crystal & symmetry & case & theory & remark & result & lab value \\
\hline
AlB₂P₃ & Cmc2₁ & - & GGA-PBE & - & calculated band gap Eg 1.11 eV & - \\
TiB & Pnma & (001) surface, 6.7 Å film & DFT-LDA & - & avg. NN distance rNN 1.985 Å; vertical distance between the film's topmost and bottommost nuclei 5.605 Å; closest atom–atom distance 1.708 Å & - \\
In2AsP & P-4m2 & - & r2SCAN0 & doubtful: it includes the strain energy of another functional's geometry & mixing energy relative to InAs and InP in the F-43m structure 5.238 meV/atom & - \\
Al₂O₃ & R3m & - & rVV10 & - & calculated band gap Eg 4.13 eV & Al2O3 (phase not stated): band gap = 8.8 eV \\
CsPbBr₂Cl & P4/mmm & - & GGA-PBEsol & - & compression modulus 23 GPa & - \\
In₅P₃As₂ & I-4m2 & (1 0 0) facet, 8.4 Å film & r²SCAN & doubtful: it includes the strain energy of another functional's geometry & surface energy σ 0.65 J/m² & - \\
TaMoSSe3 & P3m1 & neutral Se-on-S antisite, 24-atom cell, from the pure elements & PBE+rVV10L & doubtful: it includes the strain energy of another functional's geometry & formation energy E_f 0.36 eV & - \\
Na2CdSnTe4 & I-42m & (100) surface, 12.3 Å film & DFT-LDA & doubtful: it includes the strain energy of another functional's geometry & surface energy σ 0.26 J/m² & - \\
Nb₂WMo₂ & I4/mmm & (1 0 1) facet, 9.4 Å film & MACE-MPA-0 (machine-learned potential) & - & surface energy σ 2.94 J/m² & - \\
Au₂In₃Sn & R3m & (11-20) facet, 7.0 Å film & GGA-PBEsol & - & density of electronic states g(E) within roughly 0.2 eV on either side of the Fermi level 0.474 states/eV per atom & - \\
In₂MoO₆ & P4₂/mnm & - & GGA-PBE & - & atomic volume 12.7 Å3/atom & - \\
Al₂InGaAs₂Sb₂ & Pmm2 & - & PET-MAD-S 1.6 (machine-learned potential) & - & isotropic aggregate VP 4.441 km/s; transverse acoustic velocity vT in polycrystalline form 2.481 km/s; Debye characteristic temperature from elastic data 273.1 K & - \\
TaNbSb₂ & Imm2 & (1 0 0) facet, 9.2 Å film & GGA-PBEsol & - & work function Φ 4.55 eV & - \\
YTaO₄ & P2₁/c & - & HSE06@PBE & - & calculated band gap Eg 4.56 eV & YTaO4 (phase not stated): optical gap = 5.0 eV (luminescence excitation spectrum) \\
CoFe & Pm-3m & (110) surface, 11.6 Å film & PET-OMat-S (machine-learned potential) & - & surface energy σ 2.31 J/m² & - \\
W₂Mo₂S₇Se & P3m1 & - & GFN1-xTB (tight binding) & doubtful: it relaxed to a cell whose proportions differ from the given one's by over 8% & Voigt–Reuss–Hill shear modulus 30.24 GPa; Young's modulus (Voigt–Reuss–Hill average) 77.20 GPa; c11 174.6 GPa; c12 37.06 GPa & - \\
AgCuGa₂O₄ & P-6m2 & - & GGA-PBE & - & calculated smallest valence-to-conduction band gap at the same k-point 1.135 eV & - \\
HgSnCO & R3m & (11-20) facet, 3.6 Å film & WC & doubtful: it includes the strain energy of another functional's geometry & surface energy σ 0.82 J/m² & - \\
CsKBr₂ & R-3m & - & GGA-PBE & - & static dielectric constant 6.0 & - \\
FeAsS & P2₁/c & (0 0 1) facet, 10.5 Å film & PET-MAD-S 1.6 (machine-learned potential) & - & surface energy σ 1.16 J/m² & - \\
MoAsP & Cm & - & GGA-PBEsol & - & average bond length from P to its 6 closest atoms 2.569 Å; average bond length from As to its 6 closest atoms 2.600 Å & - \\
ZnAl2Se4 & C2 & - & GGA-PBEsol & - & atomic volume 23.6 Å3/atom & ZnAl2Se4 (I-4): volume = 23.58 Å³/atom (diffraction) \\
Sb₂Se₂S & - & two-dimensional (2D) nanosheet & GGA-PBE & doubtful: it includes the strain energy of another functional's geometry & E_f -0.21 eV atom⁻¹ & - \\
Sc₃In₂N₅ & C2/m & scandium-site titanium (TiSc) (site 1 of 2), 1 in 9 & GGA-PBEsol & - & lattice parameter along the a axis 10.59 Å; b-axis lattice constant 3.210 Å; c 7.837 Å; ⟨d⟩ from the doped site to its 6 NNs 2.164 Å; relative change in volume per atom -0.969 % & - \\
hcp Al & - & - & AM05 & - & calculated band gap Eg 0.00 eV & Al (Fm-3m): band gap = 0 eV (a metal, no gap) \\
beta-Li₂SO₄ & P2₁/c & - & r²SCAN & - & E_f -2.05 eV atom⁻¹ & formation enthalpy = -343.33 kcal/mol (β) \\
Cu3In2AlO6 & C2/m & (010) surface, 4.8 Å film & GGA-PBE & - & ionisation energy 4.32 eV & - \\
Li₂ClF & P4/mmm & - & PBEsol+D3(BJ) & - & atomic volume 12.2 Å3/atom & - \\
CoNiGeSi & P2₁ & (0 0 1) facet, 13.6 Å film & SevenNet-l3i5 (machine-learned potential) & - & surface energy σ 0.77 J/m² & - \\
Cd3Zn2Se4Te & Cm & (010) surface, 4.3 Å film & SCAN & - & ionisation energy 5.94 eV & - \\
2H-TaS₂ & - & two-dimensional (2D) nanosheet, 2 layers & DFT-LDA & - & cleavage energy Ecl 0.40 J/m² & - \\
TaSe₂ & P6₃/mmc & two-dimensional (2D) nanosheet, 2 layers & GGA-PBE & doubtful: it includes the strain energy of another functional's geometry & cleavage energy Ecl -0.08 J/m² & - \\